Crystal; Symmetry; System; Method; Remark; Result; observed
Pb2ZrTiO6; Pmm2; -; GGA-PBE; doubtful; lattice constant c 4.485 Å; -
cadmium chromium sulfide thiospinel; -; neutral chromium antisite on the cadmium site (Cr_Cd), 28-atom supercell; AM05; -; "M_tot per cell 28 μB; largest on-site spin moment 3.739 μB"; -
CaPbF4; P21/m, monoclinic; (010) facet, d_slab = 5.6 Å; PBEsol+D3; -; electron affinity 1.54 eV; -
InAlPSb; R3m; neutral Sb vacancy, 28-atom cell, from the pure elements; LDA; doubtful; formation energy 0.62 eV; -
Ba2SrTi3O9; Cmmm, orthorhombic; -; LDA; -; calculated energy gap 1.72 eV; -
Na4Cl3Br; Immm; neutral Cl vacancy (site 1 of 2), under -0.75% of biaxial strain in the (100) plane, 32-atom cell; GGA-PBE; doubtful; M_tot per cell 1.002 μB; -
rocksalt table salt; Fm-3m, cubic; (001) facet, d_slab = 5.6 Å; GGA-PBEsol; -; surface formation energy 0.16 J m-2; surface energy = 0.3 J/m² ((001) face, extrapolated to 0 K, cleavage or contact angle)
HfZrN; Cmmm, orthorhombic; (100) facet, d_slab = 7.5 Å; AM05; -; calculated energy gap 0.00 eV; -
Co2SbAsS2; P21, monoclinic; (001) facet, d_slab = 17.2 Å; GGA-PBE; -; electron affinity 4.50 eV; -
NbWS2Se2; Pmm2; -; PBE+D3(BJ); -; heat of formation -0.88 eV atom⁻¹; -
rammelsbergite (nickel diarsenide); Pnnm, orthorhombic; (001) facet, d_slab = 7.1 Å; GGA-PBEsol; -; calculated energy gap 0.00 eV; bulk NiAs2 (β, rammelsbergite, marcasite type, Pnnm): band gap = 0.05 eV (ceramic, approximate thermal gap from 400-500 K data, sintered sample, resistivity versus temperature)
rock-salt YAs; Fm-3m; (001) surface, 17.2 Å film; GGA-PBEsol; -; DOS within ~0.2 eV of EF 0.109 states/eV per atom; -
CdZnO2; Cm; (010) surface, 6.8 Å film; MACE-MPA-0+D3(BJ) (machine-learned potential); -; surface formation energy 1.01 J m-2; -
3R-molybdenum diselenide; -; freestanding sheet, 3-layer-thick film; HSE; doubtful; E_vac − E_VBM 5.39 eV; -
Al2GeSiO7; Cm, monoclinic; (010) facet, d_slab = 7.8 Å; HSE06@PBE; -; electron affinity 4.04 eV; -
LiSc; P4/mmm; -; PET-OMAD-S (machine-learned potential); -; heat of formation 0.26 eV atom⁻¹; -
ZnTe; F-43m; (110) surface, 19.3 Å film; GGA-PBE; -; E_vac − E_VBM 5.10 eV; ionisation energy = 5.76 eV ((110) face)
Co3PtSi4; R3, rhombohedral; gallium on the cobalt site (Ga_Co), substituted fraction x = 1/12; r²SCAN; doubtful: the average over energy may be far from the value at the Fermi level itself, and can even change the other way; DOS within ~0.4 eV of EF 0.355 states/eV per atom; -
InGa4AlN6; P3m1, trigonal; neutral missing nitrogen atom (v_N) (site 4 of 6), 36-atom supercell; GGA-PBEsol; doubtful; "M_tot per cell 0.125 μB; largest on-site spin moment 0.010 μB"; -
Si3Ge2Sn; P3m1, trigonal; neutral germanium antisite on the tin site (Ge_Sn), 24-atom host supercell, chemical potentials taken from the elemental phases; GGA-PBEsol; -; formation energy -0.32 eV; -
Mn3Al; Fm-3m, cubic; (110) facet, d_slab = 8.1 Å; GGA-PBE; "not the ground state; doubtful: the reference from which the result counts may be unsound"; surface formation energy 1.85 J m-2; -
GeHfO4; P21/m, monoclinic; (010) facet, d_slab = 5.8 Å; GGA-PBEsol; -; E_vac − E_VBM 7.71 eV; -
ZrPtGe; F-43m, cubic; (110) facet, d_slab = 4.3 Å; GGA-PBEsol; -; "average nearest-neighbor distance 2.549 Å; slab thickness between the outermost nuclei 2.229 Å; minimum interatomic distance 2.496 Å"; -
Pd2GeSi; P21/m; (010) surface, 3.5 Å film; PET-OMat-S (machine-learned potential); -; surface formation energy 0.93 J m-2; -
HfSi; P63/mmc; (10-10) surface, 13.0 Å film; GGA-PBEsol; doubtful: it includes the strain energy of another functional's geometry; surface formation energy 1.49 J m-2; -
Ni3Sn3Bi; Cm, monoclinic; (010) facet, d_slab = 10.2 Å; r²SCAN+rVV10; -; calculated energy gap 0.00 eV; -
NaCu4S2O2; P3m1, trigonal; -; MACE-MPA-0 (machine-learned potential); -; cell volume per atom 14.4 Å^3/atom; -
Al2TaNbO8; Cm, monoclinic; -; GGA-PBEsol; -; cell volume per atom 11.9 Å^3/atom; -
NaBiCl4; C2/m; sheet, 1 layer; HSEsol; -; calculated energy gap 3.69 eV; -
CsI (cesium iodide); -; (001) surface slab, ~8 Å thick, outermost Cs replaced by Tl; LDA; -; electron affinity 3.15 eV; -
Pt2CuAl; P4/mmm; Ge substituting for Al, 1 in 8; LDA; -; "a-axis length 3.909 Å; lattice constant c 3.489 Å; mean dopant–neighbour distance over the 12 closest atoms 2.681 Å; volume change per atom 0.391 %"; -
Pd2Au3Ag; C2/m, monoclinic; (100) facet, d_slab = 11.6 Å; GGA-PBEsol; -; surface formation energy 1.21 J m-2; -